Calculated properties

NbWO4F2 in P4/mmm; r²SCAN, from the optical spectrum; plasma frequency of the conduction electrons: 3.51 eV
jacutingaite (HgPt2Se3); r²SCAN+rVV10; magnetic moment: 0.00 Bohr magnetons per atom
Nd3Mn5O14 in Cm, temperature: 300; Boltzmann equation in PET-OMat, on a structure that the potential relaxed and DFT didn't; ratio of coherences' conductivity κ_C to total lattice thermal conductivity at 300 K (Boltzmann equation, machine-learned force field): 34.99 %; fraction of the scattering of heat-carrying phonons arising from four-phonon (4ph) processes at 300 K in a Boltzmann transport calculation with a machine learning interatomic potential (MLIP): 10.4 %; κ-weighted median phonon MFP (MLIP, BTE, 300 K): 6.7 nm; κ_ph(300 K) along a from Boltzmann transport with a machine-learned force field: 2.41 W/m-K; lattice thermal conductivity along the b axis at 300 K from the Boltzmann transport equation with a machine-learning potential: 1.57 W/m-K; c-axis κ_lat at 300 K from Boltzmann transport with a machine-learned force field: 2.12 W/m-K
BaNb2O6 in Cm; r2SCAN; static dielectric constant: 101.0; vs lab value: BaNb2O6 (hexagonal): static permittivity 42 (ceramic, at microwave frequency)
Li2SiS3 in Cmc21; HSE06; calculated E_g^dir: 4.35 eV
D011 NiAl3; r2SCAN; mean atomic volume: 14.3 Å3/atom
TiO2(B) in C2/m, (001) face; r2SCAN; ionization potential (IP): 7.21 eV; vs lab value: TiO2 (P42/mnm): ionisation energy 7.36 eV (single crystal, (001) face, photoelectron spectroscopy)
Bi3V3O11 in R-3; r2SCAN; shear modulus of elasticity: 45 GPa; tensile modulus: 115 GPa
ordered In0.5Al0.5P in Pmn21; r²SCAN+rVV10; magnetic moment: 0.00 Bohr magnetons per atom
Ti3PdN in Pm-3m; r2SCAN; E_form: -1.11 eV atom⁻¹
Ag3TaS4 in Pmn21; r²SCAN+rVV10; mass density: 5.73 g/cm3; formation energy with respect to competing phases: 14 meV/atom; cohesive energy: 4.28 eV atom⁻¹
Ba4IrIn in C2/c; r2SCAN; maximum local moment m_max: 0.14 μB; μ_0M: 0.00 T; absolute spin polarisation at the Fermi level: 34 %; ferromagnetic stabilization energy relative to the lowest competing magnetic order: 7 meV per magnetic atom
Tm2SnS5 in Imm2; HSE06; mass density: 5.00 g/cm3; formation energy with respect to competing phases: 27 meV/atom
K3AgAl4O8 in P21/c; r²SCAN+rVV10; shear modulus of elasticity: 44 GPa; tensile modulus: 112 GPa
Nb2MoTcB6 in Amm2; r2SCAN; mass density: 7.70 g/cm3; formation energy with respect to competing phases: 14 meV/atom; cohesive energy: 6.83 eV atom⁻¹; electronic density of states at the Fermi level N(E_F): 0.27 per eV per atom
YTa3O6 in P-62m; r2SCAN; shear modulus of elasticity: 109 GPa; tensile modulus: 272 GPa
YHf3S6 in C2/m; r²SCAN+rVV10; mass density: 6.40 g/cm3; formation energy with respect to competing phases: 8 meV/atom; cohesive energy: 6.23 eV atom⁻¹; electronic density of states at the Fermi level N(E_F): 0.40 per eV per atom
B3 BeTe; HSE06+D3 (remark: without LO-TO splitting); highest phonon wavenumber at q = 0 (without LO–TO splitting): 504 cm^-1; vs lab value: BeTe (F-43m): highest zone-centre phonon 461 cm⁻¹ (film, Raman scattering)
YTiRuO6 in Pmn21; r2SCAN; E_form: -2.67 eV atom⁻¹
Ag2CdNiO4 in P2/c, temperature: 600, bands: hse06, carriers: electrons, doping: 19; AMSET without the carriers' screening of phonons (r²SCAN's bands fitted to HSE06's, with spin-orbit coupling); AMSET electron drift mobility at T = 600 K: 33 cm²/(V s); AMSET electron mobility along the second-best axis at 600 K: 31 cm²/(V s); fraction of electron scattering due to polar phonons in the pure crystal at 600 K: 94 %; polar optical phonon scattering rate of electrons in the pure crystal at 600 K: 60.5 per ps; electron drift mobility μ computed using AMSET at a carrier density of 10¹⁹ cm⁻³ and 600 K: 26 cm²/(V s); electrical conductivity σ calculated with AMSET for 10¹⁹ cm⁻³ electron doping at 600 K: 42 S/cm
Zn4Sn2SeS3Cl8 in Pm; r²SCAN+rVV10; mean atomic volume: 24.2 Å3/atom
Ba3MgTe2S3 (0001) surface in P63/m; r²SCAN+rVV10 (remark: perhaps lowered by a distortion); surface formation energy: 0.45 J m-2
Ag2SiTe3 (111) surface in Cc; r2SCAN; surface formation energy: 0.27 J m-2
SrTh3Si8 in P6/mmm; r2SCAN; shear modulus of elasticity: 42 GPa; tensile modulus: 109 GPa